Calculated properties

Compound	Space group	Method	K0 [GPa]	expt.
MgMn2O4	I41/amd	r2SCAN+rVV10	150	MgMn2O4 (tetragonal spinel, I41/amd): bulk modulus = 156 GPa (high-pressure synchrotron powder XRD)
TiCuSiAs	P4/nmm, No. 129	r2SCAN	131	-
Ti₅N₂	C2/c, No. 15	r2SCAN	183	-
CaLa₂Bi₂	P4/mbm, No. 127	r2SCAN	48	-
Te₂O₅	P2₁, No. 4	r2SCAN	52	-
Fe₃Co₇	C2/m, No. 12	r2SCAN	201	-
La8Ir5Ag	I-4	r2SCAN	65	-
HfMoN	P4/nmm	r2SCAN	268	-